Simulation summary

Formula	Symmetry	Case	Functional	Volume [Å³/atom]	expt.
WNbSi₂	Immm	-	r2SCAN	15.0	-
ilmenite-type magnesium metagermanate	R3̄	+1.5% uniaxial strain along [11-20]	PET-MAD-S 1.6 (machine-learned potential)	9.8	unstrained MgGeO3 (R-3): volume = 9.67 Å³/atom (diffraction)
Al₃NPSb	Cm	+1% uniaxial strain along [100]	r2SCAN	18.6	-
Ba2HfO4	I4/mmm	at 4 GPa	PBEsol	16.1	-
YNb₃C₃	P6̄m2	+1.5% biaxial strain in the (0001) plane	PBE	16.4	-
CdHgI₄	C2/m	-	PET-MAD-S 1.6+D3(BJ) (machine-learned potential)	36.1	-
ZrHfSiO₆	P2	at 2 GPa	PET-MAD-S 1.6 (machine-learned potential)	20.1	-
RuNi3Si4	Pm	-	GFN1-xTB (tight binding)	14.2	-
Mg2HgS2Se	P3m1	-	MACE-MPA-0 (machine-learned potential)	25.8	-
MgZn₅S₃Se₃	P3m1	-	PBE	22.3	-
LaZn₃C₂	P6/mmm	-	PET-OMat-S (machine-learned potential)	14.1	-
HgZnSe₂	R3m	+2% biaxial strain in the (0001) plane	optB86b-vdW	27.0	-
Mg₄SSeTe₂	P4̄2m	-	r2SCAN	28.7	-
ReSSe	P63mc	-	LDA	17.5	-
Ge₅SiN₈	Pm	+2% uniaxial strain along [001]	PBE	12.4	-
Cd2MgTe3	I-4m2	-	PET-OMat-S+D3(BJ) (machine-learned potential)	34.1	-
CuAu-ordered Ga2AsSb	P-4m2	-	r2SCAN+SOC	25.7	-
LaB6	Pm-3m	+1.5% uniaxial strain along [001]	r2SCAN	10.4	unstrained LaB6 (Pm-3m): volume = 10.26 Å³/atom (diffraction)
Ti₄CN₃	Cmmm	+1% biaxial strain in the (001) plane	LDA	9.3	-
LaLu₅Al₂O₁₂	Cm	-	SevenNet-0 (machine-learned potential)	12.9	-
zinc zirconate	R3c	-	rigid-ion Morse (force field)	11.5	-
Mg₂ZnO₃	P3̄m1	+1.2% biaxial strain in the (0001) plane	r2SCAN	9.6	-
AlCl3	C2/m	-	MACE-MPA-0+D3(BJ) (machine-learned potential)	22.9	volume = 22.09 Å³/atom (diffraction)
Ba₂ZrNbO₆	P4/mmm	-	revPBE	14.9	-